How well do first-principles methods describe fcc Kr (Fm-3m)?

### Debye temperature
| source | value | notes |
|---|---|---|
| experiment | 71.9 K | compiled low-temperature limit |
| experiment | 72 K | fcc |
| r2SCAN+rVV10 | 86 K | calculated |